First-principles data

compound	symmetry	functional	average volume per atom [Å3/atom]	experimental value
LaBiO<sub>3</sub>	No. 161	hybrid DFT (HSE06)	17.8	-
Sr<sub>2</sub>Pb<sub>3</sub>O<sub>8</sub>	No. 12	DFT (r2SCAN)	16.4	-
Mn<sub>3</sub>Co<sub>4</sub>Si	No. 166	DFT (r2SCAN)	11.2	-
Zr3InC4	Pm-3m	DFT (r2SCAN)	13.3	-
Sr3GeO5	I4cm	hybrid DFT (HSE06)	14.9	-
Mg<sub>2</sub>GeO<sub>4</sub> (magnesium orthogermanate)	No. 12	DFT (r2SCAN)	11.1	Mg2GeO4 (Fd-3m): volume = 10.01 Å³/atom (diffraction)
Ba<sub>3</sub>Zn<sub>2</sub>As<sub>4</sub>	No. 12	r2SCAN+rVV10	27.6	volume = 28.08 Å³/atom (296 K, diffraction)
Ti<sub>3</sub>Re	No. 71	DFT (r2SCAN)	16.2	-
Y<sub>3</sub>AlSe<sub>6</sub>	No. 36	DFT (r2SCAN)	26.1	-
Hf<sub>3</sub>ZnO	No. 63	DFT (r2SCAN)	16.1	-
CuMg<sub>2</sub>InS<sub>4</sub>	No. 31	hybrid DFT (HSE06)	22.2	-
La<sub>2</sub>Sn<sub>3</sub>Bi<sub>3</sub>	No. 47	r2SCAN+rVV10	29.2	-
Dy4Ir7Ge6	Im-3m	DFT (r2SCAN)	17.1	-
RbPaO3	Pm-3m	DFT (r2SCAN)	16.8	-
Mo<sub>4</sub>O<sub>4</sub>(PO<sub>4</sub>)<sub>5</sub>	No. 9	r2SCAN+rVV10	14.2	-
Y4HfN5	I4	DFT (r2SCAN)	13.9	-
Fe<sub>3</sub>Si (triiron silicide)	No. 221	DFT (r2SCAN)	11.6	Fe3Si (Fm-3m): volume = 11.24 Å³/atom (diffraction)
double perovskite barium magnesium tungstate	-	hybrid DFT (HSE06)	13.3	volume = 13.35 Å³/atom (diffraction)
Ta<sub>4</sub>Ir<sub>5</sub>	No. 71	DFT (r2SCAN)	15.8	-
GeS<sub>2</sub> (germanium disulfide)	No. 186	HSE06+D3	18.8	GeS2 (I-42d): volume = 22.88 Å³/atom (diffraction)
CsCl-type LaAg	No. 221	DFT (r2SCAN)	27.8	volume = 26.58 Å³/atom (diffraction)
zircon scandium vanadate	-	r2SCAN+rVV10	11.6	volume = 11.72 Å³/atom (diffraction)
HgGaSbTe	No. 24	HSEsol	31.0	-
GeSbTe<sub>3</sub>	No. 148	r2SCAN+rVV10	32.7	-